{"formula": "monoclinic MgTeO4", "sg": "P2/c, no. 13", "xc": "r²SCAN", "Fröhlich α_e": 1.50, "E_b of the large electron polaron [meV]": 114.5, "m_p* (large electron polaron) [m₀]": 0.518, "hole Fröhlich coupling constant α": 5.40, "large-polaron binding energy E_p (holes) [meV]": 440.0, "electronic dielectric constant used for the polaron calculation": 3.60}
{"formula": "trigonal Co2AlSi2", "sg": "P-3m1, no. 164", "case": "interstitial S", "xc": "r²SCAN", "excess volume of the cell with one added S atom over the pristine cell [Å3]": 15.6, "Δμ_tot of the cell upon incorporation of a single S atom [μB]": 0.59}
{"formula": "tetragonal In2SnSe", "sg": "I-42d, no. 122", "case": "(110) surface plane", "xc": "the study of adsorption in HSE06+D4 (starting from r²SCAN+rVV10's structures)", "hydrogen adsorption energy E_ads at the HSE06-D4 level [eV]": 0.48}
{"formula": "orthorhombic AgAlTeSe", "sg": "I212121, no. 24", "case": "neutral missing Te atom", "xc": "r²SCAN+rVV10", "M_tot(with vacancy) − M_tot(pristine) [μB]": 0.00}
{"formula": "Cu3SbS3", "sg": "P212121", "xc": "r²SCAN", "shear elastic modulus [GPa]": 17, "Young's modulus of elasticity [GPa]": 45}
{"formula": "niobium iron antimonide half-Heusler", "case": "(111) surface plane, no spin", "xc": "r²SCAN+rVV10", "remark": "may be polar", "specific surface energy [J/m2]": 2.32}
{"formula": "rhombohedral Nb6Cu7", "sg": "R-3m, no. 166", "xc": "r²SCAN", "net magnetic moment μ [Bohr magnetons per atom]": 0.17}
{"formula": "tetragonal YPt5As", "sg": "P4/mmm, no. 123", "case": "(001) surface plane", "xc": "r²SCAN", "specific surface energy [J/m2]": 1.02}
{"formula": "Pb(HCO2)2", "sg": "P212121", "xc": "r²SCAN+rVV10", "hole polaron level depth (ε_pol − E_VBM) [eV]": 1.34, "E_ST(h⁺) [eV]": 0.411}
{"formula": "perovskite CaNbO3", "xc": "GGA-PBEsol", "mass per unit volume [g/cm3]": 4.98, "decomposition energy (negative if stable) [meV per atom]": 54, "total DOS at the Fermi energy [per eV per atom]": 0.33}
{"formula": "hexagonal Ti4AlC3", "sg": "P63/mmc, no. 194", "case": "dilute Pd dopant", "xc": "r²SCAN", "solution energy of Pd relative to its pure element [eV]": 0.08, "solution energy of Pd referenced to its chemical potential at saturation [eV]": 1.54, "misfit volume of Pd [Å3]": -0.8}
{"formula": "monoclinic Ca2Sn2As3P", "sg": "C2, no. 5", "case": "(021) surface plane", "xc": "r²SCAN+rVV10", "remark": "perhaps lowered by a distortion", "specific surface energy [J/m2]": 0.66}
{"formula": "hexagonal tricopper silicide", "sg": "P63/mmc, no. 194", "xc": "r²SCAN", "r²SCAN ΔE_ads(H) [eV]": -0.05, "r²SCAN ΔE_ads(O) [eV]": 0.20, "hydrogen adsorption energy minus oxygen adsorption energy with the r2SCAN meta-GGA functional [eV]": -0.25}
{"formula": "stannite-type silver zinc tin sulfide", "xc": "r²SCAN+rVV10", "formation energy E_f of the most favorable swap defect between two different elements [eV]": 0.38}
{"formula": "trigonal BiGeSe3", "sg": "P-31m, no. 162", "xc": "HSE06+D3", "calculated smallest direct gap [eV]": 0.71, "calculated band gap including spin-orbit coupling [eV]": 0.22, "mass per unit volume [g/cm3]": 6.54, "decomposition energy (negative if stable) [meV per atom]": -6}
{"formula": "Ba2ZnS3", "sg": "Pnma", "xc": "the study of doping limits (r²SCAN, against HSE06's band edges)", "upper limit of the Fermi level under n-type doping, measured down from the CBM [eV]": 0.21, "E_pin(p-type) − E_VBM [eV]": 0.20, "larger of the n-type and p-type doping limits [eV]": 0.21}
{"formula": "NiGaF6", "sg": "R-3", "xc": "r²SCAN", "maximum magnetic moment on an individual atom [μB]": 2.20, "μ_0M_s [T]": 0.00, "ferromagnetic stabilization energy relative to the lowest competing magnetic order [meV per magnetic atom]": -6}
{"formula": "CaCl2-type calcium bromide", "sg": "Pnnm, no. 58", "case": "no spin", "experiment": "CaBr2 (Pnnm): volume 32.74 Å³/atom (diffraction)", "xc": "r²SCAN", "cell volume per atom [A^3/atom]": 32.9}
{"formula": "β-Sr2SiO4", "sg": "P21/c", "xc": "r²SCAN+U ΔSCF, scaled to measurement", "estimated lowest 4f→5d absorption energy of Ce³⁺ [eV]": 3.61}
{"formula": "monoclinic vanadium pentoxide", "sg": "C2/m, no. 12", "case": "Hf dopant on a vanadium site", "xc": "the study of a defect (r²SCAN+rVV10, along one configuration coordinate)", "full width at half-maximum (FWHM) of the defect-related PL band at 300 K [eV]": 0.64, "total Huang-Rhys (HR) factor of the defect centre": 13.6}
{"formula": "La2Mo3O12", "sg": "C2/c", "experiment": "band gap 3.6 eV (crystalline La2Mo3O12 with isolated MoO4 tetrahedra, powder, diffuse reflectance)", "xc": "HSE06", "calculated smallest direct gap [eV]": 5.10}
{"formula": "monoclinic Ba5Ru2O9(O2)", "sg": "C2/c, no. 15", "xc": "HSE06", "calculated band-gap energy [eV]": 2.71}
{"formula": "triclinic KCu15Al16Se24S8", "sg": "P1, no. 1", "xc": "B3LYP", "calculated band-gap energy [eV]": 2.63}
{"formula": "cubic ZrFeSb", "sg": "F-43m, no. 216", "xc": "r²SCAN", "cell volume per atom [A^3/atom]": 19.6}
{"formula": "hexagonal InTi3N2", "sg": "P63/mmc, no. 194", "case": "face: (0 0 1)", "xc": "r²SCAN", "average surface energy γ_avg of the Wulff particle [J/m2]": 1.70, "Wulff area fraction of the main facet family [%]": 40, "Wulff shape flatness": 1, "crystal elongation from the Wulff construction": 1.19, "equilibrium morphology sphericity": 0.93, "formation energy of a 5 nm nanoparticle [eV/atom]": -1.272}
{"formula": "orthorhombic TaReSi", "sg": "Pnma, no. 62", "xc": "r²SCAN+rVV10", "bulk elastic modulus [GPa]": 257}
{"formula": "tetragonal LiNi2P2", "sg": "I4/mmm, no. 139", "case": "(105) surface plane, no spin", "xc": "r²SCAN", "WF [eV]": 4.29}
{"formula": "SnTa2O6", "sg": "Pnma", "xc": "QSGW", "calculated band-gap energy [eV]": 4.20}
{"formula": "monoclinic lanthanum tantalate", "sg": "C2/c, no. 15", "experiment": "LaTaO4 (Cmc21): volume 13.70 Å³/atom (diffraction)", "xc": "r²SCAN", "cell volume per atom [A^3/atom]": 13.8}
{"formula": "trigonal Li5Cu2Ge2", "sg": "P-3m1, no. 164", "xc": "r²SCAN+rVV10", "bulk elastic modulus [GPa]": 46}
{"formula": "tetragonal Be2GeSiP4", "sg": "I-4, no. 82", "xc": "HSE06", "calculated smallest direct gap [eV]": 1.93}
{"formula": "monoclinic Ho3ONSe2", "sg": "C2/m, no. 12", "case": "interstitial H", "xc": "the study of a defect in HSE06 (with r²SCAN's lattice and size correction)", "remark": "4f levels left out", "HSE06 acceptor ionisation energy of the defect, measured from the top of the valence band [eV]": 2.07, "deepest defect energy level above the VBM or below the CBM, whichever is closer (DFT-HSE06) [eV]": 0.92, "interstitial H donor level below the CBM (HSE06) [eV]": 0.92, "HSE06 formation energy of H_i⁺ at the VBM (H2 gas reference) [eV]": -0.99}